{"compound": "Ba3HfTiMnO9", "space_group": "P3m1, no. 156", "method": "rMS-RPBEl", "remark": "doubtful", "hole eff. mass (directional harmonic avg.) [m_0]": 1.223}
{"compound": "hafnium trisulphide (HfS3)", "space_group": "P2_1/m, no. 11", "system": "Co substitutional on Hf, site fraction 1/8", "method": "HSE06", "remark": "doubtful", "calculated largest spacing between adjacent energy levels near the Fermi level [eV]": 0.750, "measured": "undoped HfS3 (P21/m): band gap 1.95 eV"}
{"compound": "TaWAs2", "space_group": "Amm2, no. 38", "method": "TPSS", "electronic density of states near the Fermi level (within about 0.4 eV) [states/eV per atom]": 0.565}
{"compound": "WMo2SSe5", "space_group": "Cm", "system": "sheet, 2 layers", "method": "HSE06+D3", "remark": "doubtful", "ionization energy [eV]": 5.81}
{"compound": "Gd3TaO7", "space_group": "C2221", "system": "Se substituting for O (site 3 of 5), 1 in 28", "method": "r2SCAN", "calculated largest spacing between adjacent energy levels near the Fermi level [eV]": 2.779, "calculated E_gap (HOMO-LUMO) [eV]": 2.779}
{"compound": "FeNi4(100)", "space_group": "C2/m, no. 12", "system": "film 10.7 angstroms in thickness", "method": "PBEsol", "electronic density of states near the Fermi level (within about 0.2 eV) [states/eV per atom]": 1.308, "spin polarisation of the electronic states near the Fermi level [%]": -73.54, "maximum local spin moment [Bohr magnetons]": 2.739}
{"compound": "AgCd2GaS4", "space_group": "I-42m, no. 121", "method": "PET-OMAD-S (machine-learned potential)", "cell volume per atom [Å³ per atom]": 22.8, "measured": "AgCd2GaS4 (Pmn21): volume 23.30 Å³/atom (293 K, diffraction)"}
{"compound": "Tl3SeF(100)", "space_group": "P2_1/m, no. 11", "system": "film 15.2 angstroms in thickness", "method": "r2SCAN", "surface energy σ [J m-2]": 0.20}
{"compound": "WCr2BiO8", "space_group": "Cmmm, no. 65", "method": "OFR2", "electronic density of states near the Fermi level (within about 0.4 eV) [states/eV per atom]": 0.277, "spin polarisation of the electronic states near the Fermi level [%]": 81.57, "maximum local spin moment [Bohr magnetons]": 2.501}
{"compound": "ζ′-Au5Sn", "system": "Fe substitutional on Au (next to 9 Au and 3 Sn), site fraction 1/20", "method": "TASK", "electronic density of states near the Fermi level (within about 0.4 eV) [states/eV per atom]": 0.312, "spin polarisation of the electronic states near the Fermi level [%]": -28.28, "total spin moment m_s of the cell [Bohr magnetons]": 3.6, "maximum local spin moment [Bohr magnetons]": 3.452}
{"compound": "LaMnSi(100)", "space_group": "P4/nmm, no. 129", "system": "film 10.0 angstroms in thickness", "method": "rev-vdW-DF2", "electronic density of states near the Fermi level (within about 0.2 eV) [states/eV per atom]": 0.815, "spin polarisation of the electronic states near the Fermi level [%]": -14.23, "maximum local spin moment [Bohr magnetons]": 2.063}
{"compound": "DyAl", "space_group": "Pm-3m, no. 221", "method": "PBEsol", "cell volume per atom [Å³ per atom]": 22.5}
{"compound": "HgGa4Sb4Se", "space_group": "Cm", "system": "S substituting for Sb (site 4 of 4), 1 in 12", "method": "r2SCAN", "a [angstrom]": 7.517, "lattice constant b [angstrom]": 4.321, "c lattice constant [angstrom]": 17.98, "mean dopant–neighbour distance over the 4 closest atoms [angstrom]": 2.686, "per-atom volume change ΔV/V_0 [%]": -0.069}
{"compound": "Ta3Al2C(001)", "space_group": "P4_132, no. 213", "system": "film 3.5 angstroms in thickness", "method": "HISS", "calculated energy gap [eV]": 0.00}
{"compound": "HfTiV2O8", "space_group": "Pm, no. 6", "method": "rSCAN", "net magnetization [μ_B/atom]": 0.17}
{"compound": "NiVO4", "space_group": "Imma", "system": "Ta substituting for V, 1 in 6", "method": "PBEsol+DMFT", "largest long-lived d-shell local moment in the paramagnetic state [Bohr magnetons]": 0.938, "largest equal-time local magnetic moment of any d shell [Bohr magnetons]": 1.428}
{"compound": "Zr2V3Pt(10-10)", "space_group": "P6_3/mmc, no. 194", "system": "film 8.8 angstroms in thickness", "method": "PBEsol", "electronic density of states near the Fermi level (within about 0.2 eV) [states/eV per atom]": 1.391}
{"compound": "Ba3Mg2In7", "space_group": "R-3m, no. 166", "method": "PET-OMat-S (machine-learned potential)", "bulk modulus K [GPa]": 32}
{"compound": "Y2CuTe(001)", "space_group": "Cmcm, no. 63", "system": "film 8.7 angstroms in thickness", "method": "r2SCAN", "electronic density of states near the Fermi level (within about 0.2 eV) [states/eV per atom]": 0.735}
{"compound": "LiSrZnF6", "space_group": "P312, no. 149", "method": "HSE06", "electronic density of states near the Fermi level (within about 0.2 eV) [states/eV per atom]": 0.893}
{"compound": "La6Cu3Zn11InGa9", "space_group": "P2, no. 3", "method": "LDA", "remark": "doubtful: the average over energy may be far from the value at the Fermi level itself, and can even change the other way", "electronic density of states near the Fermi level (within about 0.4 eV) [states/eV per atom]": 0.416}
{"compound": "YRu6P4", "space_group": "P-6m2, no. 187", "system": "neutral P-on-Ru antisite defect (11-fold site), simulation box of 33 atoms", "method": "MS0", "electronic density of states near the Fermi level (within about 0.4 eV) [states/eV per atom]": 0.355}
{"compound": "Mg3Y3Rh2Zn", "space_group": "P-62m, no. 189", "method": "PBEsol", "elastic constant C33 [GPa]": 100.5, "elastic constant C44 [GPa]": 42.18, "Hill-averaged Poisson ratio": 0.329, "speed of sound (longitudinal, polycrystalline) [km/s]": 4.608, "shear sound speed (polycrystalline) [km/s]": 2.329, "elastic Debye temperature θ_D [K]": 283.8}
{"compound": "vacancy-ordered double perovskite Rb2HfCl6", "space_group": "Fm-3m", "system": "Te substituting for Hf, 1 in 4", "method": "r2SCAN", "a [angstrom]": 10.22, "mean dopant–neighbour distance over the 6 closest atoms [angstrom]": 2.549, "per-atom volume change ΔV/V_0 [%]": 0.844}
{"compound": "Co2Ge3O8", "space_group": "C2/m", "system": "(100) surface, 9.5 Å film", "method": "HISS", "calculated energy gap [eV]": 4.89}
{"compound": "Ba2Sr2Se3Te", "space_group": "Pmmm, no. 47", "method": "PBEsol", "Voigt–Reuss–Hill shear modulus [GPa]": 23.45, "Young's modulus (Voigt–Reuss–Hill average) [GPa]": 58.78, "energy of mixing ΔE_mix (reference states: Ba4Se3Te and Sr4Se3Te, both in space group Pmmm) [meV per atom]": 34.02, "Hill-averaged Poisson ratio": 0.254, "speed of sound (longitudinal, polycrystalline) [km/s]": 3.804, "shear sound speed (polycrystalline) [km/s]": 2.186}
{"compound": "LiNbO3-type nickel titanium oxide", "system": "N substitutional on O, site fraction 1/24", "method": "PBEsol", "remark": "not the ground state", "total spin moment m_s of the cell [Bohr magnetons]": 15, "maximum local spin moment [Bohr magnetons]": 1.506}
{"compound": "InGaAl2O6", "space_group": "C2/c, no. 15", "method": "HSE06", "shortest interatomic distance d_min [angstrom]": 1.758}
{"compound": "TiIr3", "space_group": "P6_3/mmc, no. 194", "system": "Mo substitutional on Ti, site fraction 1/6", "method": "PET-OMat-S (machine-learned potential)", "substitutional energy [eV]": 0.88}
{"compound": "MgV2Cl6", "space_group": "C2/m", "method": "r2SCAN", "remark": "not the ground state; doubtful", "hole eff. mass (directional harmonic avg.) [m_0]": 5.510}
{"compound": "Sr5S4Se(100)", "space_group": "C2/m, no. 12", "system": "film 18.4 angstroms in thickness", "method": "PBEsol", "calculated E_g (direct) [eV]": 0.974}
{"compound": "Mn2TiS4", "space_group": "Cm, no. 8", "method": "PET-OMat-S (machine-learned potential)", "Voigt–Reuss–Hill shear modulus [GPa]": 47.41, "Young's modulus (Voigt–Reuss–Hill average) [GPa]": 105.0, "Hill-averaged Poisson ratio": 0.107, "speed of sound (longitudinal, polycrystalline) [km/s]": 4.993, "shear sound speed (polycrystalline) [km/s]": 3.313, "elastic Debye temperature θ_D [K]": 430.8}